Simulation summary

Q: What does r2SCAN+rVV10 give for molybdenum(IV) telluride (P6$_3$/mmc, #194)?
A: The maximum directional lattice thermal conductivity at room temperature from the Boltzmann transport equation with r2SCAN is 26.17 W m-1 K-1.

Q: What does r²SCAN give for TbPdCu₄ (P-6m2, hexagonal)?
A: The formation enthalpy is -0.33 eV/atom.

Q: What does G₀W₀@r2SCAN give for AlGeSe (R-3m)?
A: The N$_v$*K* (holes, G_0W_0) is 3.7, the G0W0 hole effective mass along the lightest direction is 0.19 mₑ, the assured hole complexity factor (G0W0) is 3.7 and the assured hole density-of-states effective mass (G0W0) is 0.67 mₑ.

Q: What does r²SCAN give for Rb2KAlF6 (Fm-3m)?
A: The net magnetic moment μ is 0.00 μB/atom.

Q: What does r2SCAN+rVV10 give for BiCaLaO$_6$Sr (Pc, #7)?
A: The r2SCAN-BTE κ$_l$ ∥ a at room temperature is 2.74 W m-1 K-1, the lattice thermal conductivity along the b axis at room temperature (BTE, r2SCAN) is 2.59 W m-1 K-1, the κ$_L$,c(300 K) from DFT (r2SCAN) + phonon BTE is 2.82 W m-1 K-1, the thermal-conductivity-weighted median phonon mean free path at room temperature from r2SCAN BTE calculations is 45.5 nm, the mean κ$_{lat}$ at room temperature with no phonon–isotope scattering (r2SCAN phonon BTE) is 2.70 W m-1 K-1 and the 4ph scattering rate Γ$_{4ph}$ normalised by the total rate for heat-carrying modes at room temperature (BTE with r2SCAN force constants) is 12.0 %.

Task: estimate the r2SCAN, from the Fermi surface result for hcp elemental lithium (P6$_3$/mmc, #194).
Answer: average unscreened plasma frequency 6.65 eV
Experiment gives Li (Im-3m) a plasma energy of 6.4 eV (Drude fit to optical data).

Task: estimate the r²SCAN result for CdMg$_2$S$_5$Zn$_2$ (I$\bar{4}$m2, #119).
Answer: density 3.44 g/cm^3, E$_{compound}$ − E$_{competing}$ phases 25 meV per atom and cohesive energy E$_c$ 3.41 eV/atom

Task: estimate the HSE06 with spin-orbit coupling where it matters, at 300 K result for AgCd$_2$InS$_4$ (Pmn2$_1$, #31) (carriers: holes).
Answer: valence-band DOS effective mass m$_d$* from HSE06 1.44 mₑ

Q: What does r²SCAN give for La4Mg3Al (R-3m)?
A: The intermediate-to-maximum principal plasma frequency ratio is 1, the solar absorptance of a flat surface is 40 %, the visible light transmission (VLT) at 10 nm film thickness is 22 %, the plasmonic figure of merit −ε′/ε″ at 633 nm is 0.23, the optical reflectance for 633 nm light is 60 % and the polarization contrast in reflectance at 633 nm is 1 points.

Task: estimate the r2SCAN+U+rVV10 result for the (0001) surface of Ni2Mn3O8 (P63mc) (remark: may be polar).
Answer: specific surface energy 1.10 J/m^2

Q: What does r²SCAN give for CrTe$_4$V$_2$ (Cm, #8)?
A: The density is 6.35 g/cm^3, the E$_{compound}$ − E$_{competing}$ phases is 2 meV per atom, the cohesive energy E$_c$ is 3.69 eV/atom and the electronic density of states at the Fermi level N(E$_F$) is 0.35 per eV per atom.

Q: What does linear response in r2SCAN give for ScCu3Al2 (P63/mmc)?
A: The electron-phonon coupling constant is 0.21.

Q: What does r²SCAN give for silver diphosphide (P2$_1$/c, #14)?
A: The modulus of rigidity is 29 GPa and the Young modulus is 78 GPa.

Task: estimate the the Boltzmann equation for a metal (r2SCAN, scaled by Ziman's formula, with PBEsol's spin-orbit correction) result for Te$_4$TiZr (P2/m, #10).
Answer: phonon-limited resistivity at 77 K from the Ziman formula (r2SCAN, including any spin-orbit correction) 38.67 μΩ-cm

Task: estimate the HSE result for strontium tellurate (Pbcn, #60).
Answer: calculated minimum direct band gap 4.38 eV

Task: estimate the r²SCAN result for Nb2C (Pbcn).
Answer: formation enthalpy -0.57 eV/atom
When Nb2C (phase not stated) is measured, the formation enthalpy is -45.4 kcal/mol (298 K).

Task: estimate the r²SCAN result for spinel cobalt rhodium oxide.
Answer: formation enthalpy -1.01 eV/atom

Q: What does r²SCAN give for LaMgO$_6$SbSr (Pc, #7)?
A: The formation enthalpy is -2.86 eV/atom.

Task: estimate the r²SCAN result for GaMg$_2$Pt$_2$(101) surface (C2/c, #15).
Answer: specific surface energy 1.11 J/m^2

Task: estimate the r²SCAN result for the (021) surface of Rb4HfO4 (P21/c).
Answer: valence band maximum below the vacuum level 2.90 eV

Task: estimate the HSE result for Cd$_2$Te$_3$Zn (Imm2, #44).
Answer: atomic volume 33.1 Å³/atom

Q: What does r2SCAN+rVV10 give for MoO$_6$V$_3$ (R3, #146)?
A: The formation enthalpy is -2.48 eV/atom.

Task: estimate the r²SCAN result for A15 Mo$_3$Pt.
Answer: current spin polarisation (positive for majority spin) 0.00 %, lowest Drude plasma frequency in any crystal direction 4.82 eV, max. eigenvalue of the ω$_p$ tensor 4.82 eV, resistivity–MFP product 9.6 10⁻¹⁶ Ω m², resistivity–mean free path product along the most favorable axis 9.6 10⁻¹⁶ Ω m² and ρ$_{0λ}$ along the worst transport axis 9.6 10⁻¹⁶ Ω m²

Task: estimate the Meep, on r2SCAN result for CoIn$_3$Zr$_5$ (P6$_3$/mcm, #193).
Answer: image contrast of the mask's dense lines 95.0 % and two-pitch best-focus delta of the mask 6.4 nm